Simulation summary

zinc blende ZnS (#216), (110) surface, 3.9 Å thick film | DFT-LDA | calculated band gap: 2.68 eV; vs lab value: bulk ZnS (zincblende, F-43m): band gap 3.7 eV (300 K)
tetragonal hafnium oxide | GGA-PBE | calculated band gap: 4.69 eV; vs lab value: HfO2 (amorphous): band gap 5.7 eV (electron energy loss spectroscopy)
α-platinum dioxide (#164) | rev-vdW-DF2 | calculated band gap: 1.23 eV; vs lab value: PtO2 (P-3m1): band gap 1.8 eV (nanostructure, quoted from Jin et al.)
FeNi3B2 (#42), (110) surface, 5.4 Å thick film | GGA-PBE | calculated band gap: 0.00 eV
tantalum pentoxide (#59) | HSEsol | calculated band gap: 3.73 eV; vs lab value: Ta2O5 (phase not stated): band gap 3.9 eV
alpha-ZrPt, (001) surface, 8.5 Å thick film | GGA-PBEsol | calculated band gap: 0.00 eV; vs lab value: bulk ZrPt (Cmcm): band gap 0 eV (a metal, no gap)
YCoC2 (#38), (010) surface, 6.8 Å thick film | revPBE | calculated band gap: 0.00 eV
CoCu (P-6m2), (11-20) surface, 9.9 Å film | RPBE | calculated band gap: 0.00 eV
CdZn3O4 (P3m1), (11-20) surface, 6.6 Å film | HSE06@PBE | calculated band gap: 2.66 eV; vs lab value: CdZn3O4 (alloy, P63mc): band gap 2.46 eV (film, near-band-edge luminescence)
GaBNSb (#156), (11-20) surface, 3.4 Å thick film | GGA-PBEsol | calculated band gap: 1.43 eV
BaSrHf2O6 (#121) | HSE06@PBE | calculated band gap: 5.72 eV
cesium calcium bromide (#194) | DFT-LDA | calculated band gap: 3.96 eV
lead(II) oxide (#31) | PBE+D3(BJ) | calculated band gap: 1.74 eV; vs lab value: PbO (phase not stated): band gap 1.9 eV (298 K)
IrNiSi2 (Pmn21) | optB88-vdW | calculated band gap: 0.00 eV
Cs2LiVO4 (#36) | GGA-PBE | calculated band gap: 3.99 eV; vs lab value: band gap 3.7 eV (orthorhombic Cmc21, powder, UV-vis-NIR diffuse reflectance)
Cr2AsPS8, atomically thin sheet | GGA-PBEsol (remark: doubtful: the gap is so narrow that the bands may be crossed or inverted) | calculated band gap: 0.07 eV